Simulation summary

We ran r2SCAN on a (110)-oriented AuAg5 surface (space group #123) (6.1 Å thick layer) and found that its DOS near E_F (about ±0.2 eV) is 0.300 states/eV per atom.
When a (100)-oriented NaLiSeO4 surface (space group #82) (10.5 Å thick layer) is calculated with PBEsol, the ionization energy is 7.47 eV.
When Ba4GeTeBr2 (space group P2/m) is calculated with SevenNet-l3i5 (machine-learned potential), the bulk modulus B_0 is 23 GPa.
We ran r2SCAN on the Cu_Pd defect (site 2 of 3) in vysotskite (PdS) (1 in every 16 substituted) and found that its unit-cell edge length a is 6.462 angstrom, its unit-cell parameter c is 6.643 angstrom, its doped-site bond distance d_avg, averaged over the 4 nearest neighbours is 2.327 angstrom and its relative change in mean atomic volume is -0.254 %.
When a (010)-oriented Sr3In4Ga2 surface (space group #12) (7.3 Å thick layer) is calculated with MACE-MPA-0 (machine-learned potential), the surface energy σ is 0.61 J/m2.
We ran r2SCAN on a (001)-oriented Ta2MoGe2Si4 surface (space group #5) (6.6 Å thick layer) and found that its surface energy σ is 2.07 J/m2.
We ran HSE12s on the (10-10) surface of AuCu2Sn3 (space group P-3m1) (10.9 Å film) (remark: doubtful: it includes the strain energy of another functional's geometry) and found that its surface energy σ is 0.79 J/m2.
When a neutral Zn-on-Sb antisite (site 2 of 3) in Y2ZnSb4 (space group P-4m2) (28-atom cell) is calculated with HSE06, the DOS near E_F (about ±0.4 eV) is 0.244 states/eV per atom.
We ran HSE06 on KCdN3O6 (space group #146) and found that its unit-cell edge length a is 7.673 angstrom and its unit-cell parameter c is 9.168 angstrom. Measurements on it find a = 7.59 Å (powder X-ray diffraction).
When Y3MnAl3SiGe (space group P-6) is calculated with PBEsol, the DOS near E_F (about ±0.4 eV) is 0.514 states/eV per atom, the spin polarization ratio near the Fermi energy is -47.05 %, the largest local spin magnetic moment μ_spin is 1.997 μB, the E_MAE (easy axis > 0) is -0.033 meV atom⁻¹, the magnetocrystalline anisotropy energy per unit volume (positive values favor an easy axis) is -0.277 MJ/m³ and the atomic orbital magnetic moment (most magnetic element) is 0.043 μB.
When the neutral Va_Mg defect (site 2 of 2) in Mg3Pt12Bi (space group #123) (32-atom supercell, elemental reference states) is calculated with r2SCAN+D3(BJ)+SOC (remark: doubtful: it includes the strain energy of another functional's geometry), the E_form is 3.66 eV.
When MgBe2Te3 (space group #9) is calculated with r2SCAN+D3(BJ), the cell volume per atom is 25.5 A^3/atom.